First-principles data

With r2SCAN, we obtain for HfZr3O (Pm-3m) a V/N of 19 Å3/atom. With r2SCAN, we obtain for TbPdGe (Pnma) a V/N of 20 Å3/atom. With r2SCAN, we obtain for Al₂LaGe₂ (P3̄m1) a V/N of 22 Å3/atom. In the lab, Al2LaGe2 (P-3m1) shows a volume of 22.43 Å³/atom (diffraction). With r2SCAN, we obtain for TaInBa₄O₈ (Cmmm) a V/N of 17 Å3/atom. Calculations on LuLaTe₆ (Amm2) with r2SCAN+rVV10 yield a V/N of 31 Å3/atom. Calculations on CaLa11In8Ga12O48 (F222) with r2SCANh yield a V/N of 13 Å3/atom. With r2SCAN, we obtain for RuNb₂Ta₃ (Imma) a V/N of 17 Å3/atom. Calculations on michenerite (PdBiTe) with r2SCAN+rVV10 yield a V/N of 25 Å3/atom.